Simulation summary

NdOBr [Cmme], -0.75% uniaxial strain along [100]; PBE0; theoretical energy gap 5.25 eV
Cu2PbO2 [C2/c], ε_biax = -2.25% in the (010) plane; DFT (LDA); theoretical energy gap 0.37 eV; vs experiment: unstrained Cu2PbO2 (C2/c): band gap = 1.7 eV (powder, optical measurement)